| Compound | Symmetry | Case | Method | Result | experiment |
|---|---|---|---|---|---|
| tetragonal LiMgIrAl | P4/nmm | - | DFT-r2SCAN | crystal density 7.11 g/cm³; energy relative to competing phases -28 meV per atom; cohesive energy (E_coh) 4.11 eV per atom; D(E_F) 0.32 per eV per atom | - |
| monoclinic germanium arsenide (GeAs) | P2/m | - | optB86b-vdW | crystal density 4.85 g/cm³; energy relative to competing phases 29 meV per atom | GeAs (tetragonal high-pressure phase (distorted NaCl), quenched, I4mm): density = 6.1 g/cm³ (X-ray density) |
| Cs2Te3 | Cmc21 | - | r²SCAN+rVV10 | crystal density 4.83 g/cm³; energy relative to competing phases -15 meV per atom; cohesive energy (E_coh) 2.74 eV per atom | - |
| cubic RbAlSiO4 | F-43m | temperature: 300 | PET-MAD, anharmonic (SCPH), static frequency at 300 K, on a structure that the potential relaxed and DFT didn't | static frequency of the lowest-lying zone-centre optic mode at 300 K by SCPH with a machine-learning interatomic potential -21 cm^-1 | - |
| cubic ZrPtSi | F-43m | - | PBEsol, at 300 K with vibrations | V(300 K) from PBEsol including phonons 18.77 Å³/atom | ZrPtSi (Pnma): volume = 16.17 Å³/atom (295 K, diffraction) |
| hexagonal RbAuC4 | P6/mmm | - | r²SCAN+rVV10, for the best-conducting or the mean polarisation | first plasmon energy E_p (best-conducting or mean polarisation) 1.58 eV | - |
| tetragonal Sc3Ni2PtBi3 | I-4m2 | - | DFT-HSE06 | calculated minimum vertical gap between the valence and conduction bands 0.31 eV | - |
| orthorhombic Sr2Ca2SbBr5 | Immm | gap: HSE06, wavelength: 589, thickness: 500 | HSE06 (with r²SCAN's spin-orbit coupling added) | calculated band gap including spin-orbit coupling 2.04 eV; calculated band gap indirectness with SOC (E_dir − E_g) 0.00 eV | - |